Simulation summary

Task: estimate the r2SCAN+rVV10 result for hexagonal BaMo3Te3 in P6_3/m, No. 176.
Answer: volume 25.9 Å³ per atom

Q: What does r2SCAN+rVV10 give for tetragonal Pb2ThXeO4 in P4/mmm, No. 123?
A: The net magnetic moment is 0.00 μB per atom.

Task: estimate the HSE result for T-YTaO4 in I41/a.
Answer: theoretical least direct gap 6.36 eV
Experiment gives YTaO4 (C2/c) an optical gap of 5.0 eV (single crystal, absorption edge from Tauc plots of polarized transmittance).

Q: What does r2SCAN+U give for orthorhombic FeHfO3 in Cmcm, No. 63?
A: The net magnetic moment is 0.00 μB per atom.